Calculated properties

Calculations on KMoO₃ (Pm-3m) with r2SCAN+rVV10 yield an E_f of -2.29 eV atom⁻¹.

With r²SCAN, we obtain for GaSbO₄ (P2₁/c) an E_f of -1.79 eV atom⁻¹.

With r2SCAN+rVV10, we obtain for KPbO₃ (Pm-3m) an E_f of -0.95 eV atom⁻¹.

Experimentally, MgAl2O4 (spinel, Fd-3m) has a formation enthalpy of -2299.3 kJ/mol (298 K). Calculations on MgAl₂O₄ (Imma) with r²SCAN yield an E_f of -3.21 eV atom⁻¹.

Calculations on Sc7O8 (Fm-3m) with PBEsol yield an E_f of -3.23 eV atom⁻¹.

Experimentally, GaSe (P-6m2) has a formation enthalpy of -159 kJ/mol (298 K). Calculations on 2H beta-GaSe with HSE06+D3 yield an E_f of -0.67 eV atom⁻¹.

Calculations on V₂Os₇C (P-6m2) with r²SCAN yield an E_f of -0.12 eV atom⁻¹.

Calculations on K4CdGa12Sb6P4 (I-43m) with r²SCAN yield an E_f of -0.39 eV atom⁻¹.

With r²SCAN, we obtain for orthorhombic CaVO3 (Pnma) an E_f of -3.02 eV atom⁻¹.

With r²SCAN, we obtain for boron subarsenide (B₆As) an E_f of -0.21 eV atom⁻¹.

Calculations on Mg₂TiCl₆ (P-31m) with r2SCAN+U+rVV10 yield an E_f of -2.06 eV atom⁻¹.

With r²SCAN, we obtain for Ta3Nb3V2Ir8Ge8 (Pmm2) an E_f of -0.67 eV atom⁻¹.

Calculations on Mg₂HfZr₃N₆ (C2) with PBEsol yield an E_f of -1.65 eV atom⁻¹.

Calculations on LiZn₂Sb (Fm-3m) with r²SCAN yield an E_f of 0.01 eV atom⁻¹.

With r²SCAN, we obtain for MgCd₂ZnO₄ (Imma) an E_f of -1.70 eV atom⁻¹.

Calculations on antiperovskite Mg₃BiN with r²SCAN yield an E_f of -0.64 eV atom⁻¹.

Measurements on AlP (F-43m) find a formation enthalpy of -164.4 kJ/mol (cubic, 298 K). Calculations on zinc-blende AlP (F-43m) with r²SCAN yield an E_f of -0.75 eV atom⁻¹.

Calculations on ZnAlAsS (R3m) with r²SCAN yield an E_f of -0.80 eV atom⁻¹.

Calculations on YFe₂B₂ (I4/mmm) with r²SCAN yield an E_f of -0.34 eV atom⁻¹.

With r²SCAN, we obtain for MnCoNi₂ (P4/mmm) an E_f of -0.13 eV atom⁻¹.

Calculations on Nb₃V₃O₈ (P2/m) with r2SCAN+U yield an E_f of -2.46 eV atom⁻¹.

With r²SCAN, we obtain for TiSnO₄ (Pca2₁) an E_f of -2.55 eV atom⁻¹.

Calculations on SrPtO3 (Cmcm) with r²SCAN yield an E_f of -1.72 eV atom⁻¹.

With r2SCAN+rVV10, we obtain for In₃GeO₆ (Ia-3) an E_f of -1.72 eV atom⁻¹.